First-principles data

ZrTiFeNiSb₂ (No. 160) | HSE06 | calculated band gap 1.45 eV
CsCdAlTe₃ (No. 20) | HSE06 | calculated band gap 2.67 eV
MgPt3Al4 (R-3m) | r2SCAN | calculated band gap 0.00 eV
W2O4(P2O7) (Pnma) | r2SCAN+rVV10 | calculated band gap 3.35 eV
LaPr₂AlN₄ (No. 46) | HSE06 (remark: 4f levels left out) | calculated band gap 1.67 eV
MgIn₁₀Se₁₀S₆ (No. 58) | HSE06 | calculated band gap 0.89 eV
Ra₂Ba₂O(O₂)₃ (No. 123) | HSE06 | calculated band gap 2.87 eV
Cs₈Mo₃O₁₂(AsO₄) (No. 2) | r2SCAN+U | calculated band gap 0.96 eV
Ba₂AlB₄O₉Cl (No. 102) | HSE06 | calculated band gap 5.62 eV
bismuth chromite (No. 62) | HSE06 | calculated band gap 3.30 eV; vs measured: BiCrO3 (monoclinic distorted perovskite, C2/c): band gap 1.4 eV (powder, soft X-ray emission and absorption)
Be₄ThN₄ (No. 131) | r2SCAN | calculated band gap 2.00 eV
(C₆H₁₀N₂)Br₂ (No. 2) | HSE06 | calculated band gap 4.73 eV
InGaN2 (P-4m2) | HSE06 | calculated band gap 1.20 eV; vs measured: In0.5Ga0.5N (alloy, wurtzite, P63mc): band gap 1.75 eV (film, 295 K, optical absorption)
AlTiPN₄ (No. 146) | HSE06 | calculated band gap 3.24 eV
barium aluminum tantalate (No. 225), start: r²SCAN | GW (G₀W₀@r2SCAN) | calculated band gap 5.71 eV
BaBi₂O₆ (No. 162) | r2SCAN | calculated band gap 1.92 eV; vs measured: band gap 2.6 eV (powder, 295 K, diffuse reflectance)
ZnInAl₄As₅Te (No. 26) | DD-r2SCANH with spin-orbit coupling | calculated band gap 2.32 eV
CuMg24Cd7O31F (Cm) | r2SCANh | calculated band gap 2.04 eV
B₁₃C₄N₁₃ (No. 9) | r2SCAN+rVV10 | calculated band gap 1.45 eV
In₂Se₅ (No. 9) | HSE06 | calculated band gap 1.89 eV
Na2Ca(O2)2 (I-42d) | r2SCAN | calculated band gap 2.80 eV
ZnI2 (P3m1) | r2SCAN+rVV10 | calculated band gap 1.32 eV; vs measured: ZnI2 (I41/acd): band gap 4.75 eV
beta-silver orthomolybdate | HSE06 | calculated band gap 3.59 eV; vs measured: optical gap 3.38 eV (the highest of five samples, the lowest being 3.30 eV, at an unstated temperature, by diffuse reflectance, on a powder)
Li₄HfS₄ (No. 62) | HSE06 | calculated band gap 4.58 eV